Ni₆IrZn₃Ga₂C in Pmmm / r2SCAN / calculated VBM–CBM gap: 0.00 eV
LiBaAgSiO₄ in I-4 / r2SCAN / E_form: -2.44 eV per atom
Na₅Al₃₂Ge₄ in P4mm / r2SCAN+rVV10 / elongation of the Wulff shape: 1 / flatness of the crystal's equilibrium form: 2.55 / fraction of the Wulff shape covered by the predominant {hkl} family: 55 % / area-averaged γ of the equilibrium crystal shape (ECS): 0.64 J/m^2 / formation energy of a 5 nm nanoparticle: 0.062 eV per atom / sphericity of the Wulff shape: 0.79
Pr₂Br₅ in P2₁/m / r2SCAN+rVV10 (remark: 4f moments left out; the magnetic order is undecided) / net magnetic moment μ: 0.00 μB/atom
Cu₂VO₃ in Pccm / r2SCAN+U (remark: the magnetic order is undecided) / largest site-resolved magnetic moment: 0.79 μ_B / μ_0M_s: 0.14 T / energy by which FM order is favored over the best competing order: 0.2 meV per magnetic atom
CaC₂ in R-3m / r2SCAN+rVV10 / mean atomic volume: 13.8 Å³/atom [measured: CaC2 (P-1): volume 16.32 Å³/atom (diffraction)]
Pd₇Se₄ in P2₁2₁2, (101)-oriented surface / r2SCAN / r2SCAN energy change on adsorption of CH₄ without dissociation: -0.17 eV
Tb₂FeSi₂ in C2/m, compare: elements / RPBE (remark: 4f levels left out) / RPBE equilibrium volume: 19.88 Å³/atom / E_form (GGA-RPBE): -0.661 eV per atom [measured: volume 19.24 Å³/atom (diffraction)]